## Cd₆S₂SeTe₃ (space group Cm), biaxial ε∥ = -2%, (001) plane
HSE06@PBE results
calculated electronic band gap: 1.30 eV

## Cu₂ScAlO₄ (space group C2/m)
PBE results
heat of formation: -2.18 eV atom⁻¹

## WO₃ (space group Pm-3m), uniaxially strained by +3% along [111]
PET-MAD-S 1.6 (machine-learned potential) results
volume per atom: 13.8 Å³ per atom
measured: unstrained WO3 (P21/c): volume = 13.24 Å³/atom (diffraction)

## CuTaS₃ (space group Amm2)
PET-OMat-S (machine-learned potential) results
volume per atom: 18.1 Å³ per atom
measured: CuTaS3 (Pnma): volume = 19.80 Å³/atom (diffraction)

## Mg₂CdGe₃O₆ (space group Cm), P = 9 GPa
PBEsol results
unit-cell edge length a: 13.01 Å
cell length b: 2.957 Å
cell length c: 7.435 Å
theoretical density: 5.516 g/cm^3
mean nearest-neighbour (NN) spacing: 1.939 Å
shortest Ge–neighbor distance in the first coordination shell: 1.837 Å

## ordered Hf₀.₅Ti₀.₅VS₄ (space group Cmm2)
PBE results
theoretical density: 4.124 g/cm^3
mean nearest-neighbour (NN) spacing: 2.344 Å
unit-cell edge length a: 8.275 Å
cell length b: 8.289 Å
cell length c: 6.865 Å
average S-site bond length (3 nearest neighbors): 2.419 Å

## W₃GaN (space group Pm-3m)
PBE results
volume per atom: 13.9 Å³ per atom

## W₂Mo (space group P-3m1), biaxial ε∥ = +3%, (0001) plane
PET-MAD-S 1.6 (machine-learned potential) results
remark: without LO-TO splitting
top zone-centre optical mode: 181 cm^-1

## B1 CrN
PBEsol results
remark: not the ground state
θD from the mean sound velocity: 634.6 K

## Pr2NiTiO6 (space group Fm-3m)
r2SCAN results
magnetic moment per atom: 0.60 μB/atom

## HfZrAs3Se (space group P4mm)
PET-OMat-S (machine-learned potential) results
volume per atom: 19.5 Å³ per atom

## IrCo₄Al₇ (space group Pmmm), biaxial ε∥ = +0.5%, (001) plane
PBE results
volume per atom: 15.1 Å³ per atom